formula	space group	case	measured	theory	remark	result
CaMgS2	P4/mmm	+1.2% biaxial strain in the (001) plane	-	r2SCAN+D4	-	calculated band gap 2.80 eV
trigonal BaIrPdO6	No. 149	-0.8% biaxial strain in the (0001) plane	-	MACE-MPA-0 (machine-learned potential)	-	atomic volume 15.7 Å³/atom
orthorhombic NiGe	No. 62	-1% biaxial strain in the (001) plane	-	rMS-RPBEl	-	electronic density of states near the Fermi level (within about 0.2 eV) 0.330 states/eV per atom
Ga2AlP3	P3m1	-1% biaxial strain in the (0001) plane	-	DFT (PBEsol)	-	atomic volume 19.9 Å³/atom
hexagonal Mg4IrRhSn2	No. 187	-	-	hybrid DFT (HSE06)	-	calculated band gap 0.00 eV
rhombohedral InGa3BAs5	No. 160	-	-	hybrid DFT (HSE06)	-	atomic volume 22.1 Å³/atom
TiPdGe	P-62m	+2.4% biaxial strain in the (0001) plane	unstrained TiPdGe (P-62m): volume = 15.52 Å³/atom (293 K, diffraction)	SevenNet-0 (machine-learned potential)	-	atomic volume 16.1 Å³/atom
orthorhombic HfNb2	No. 65	on the lattice of TaNb2	-	LDA (VWN)	-	electronic density of states near the Fermi level (within about 0.2 eV) 1.412 states/eV per atom
cubic Co2MnSn	No. 225	-	ordered moment = 4 μB (L2_1, for Mn)	r2SCAN+SOC	-	electronic density of states near the Fermi level (within about 0.2 eV) 0.436 states/eV per atom; maximum site-projected spin moment 3.456 μB; largest single-atom μ_orb (magnitude) 0.028 μB
wurtzite AlAs	-	-	-	r2SCAN+D3(BJ)	-	ΔE relative to the ZB phase 6.90 meV atom⁻¹
Ge5C	Imm2	-	-	DFT-LDA	-	formation energy per atom 0.32 eV atom⁻¹
PtSnS2Te2	P3m1	-	-	HSE06+D3(BJ)	-	calculated band gap 0.00 eV
cubic TaCu2In	No. 225	on the lattice of TaOs2In	-	DFT (PBEsol)	without LO-TO splitting	ω_max(Γ) 159 cm^-1
tetragonal Fr2NaGaCl5F	No. 107	-	-	DFT (PBEsol)	-	calculated band gap 2.98 eV
rhombohedral ordered Cd0.75Zn0.25S0.5Te0.5	No. 160	-	-	DFT (PBEsol)	without LO-TO splitting	ω_max(Γ) 305 cm^-1
ZrNiP	P63/mmc	-	-	PBEsol+DMFT	-	calculated band gap 0.00 eV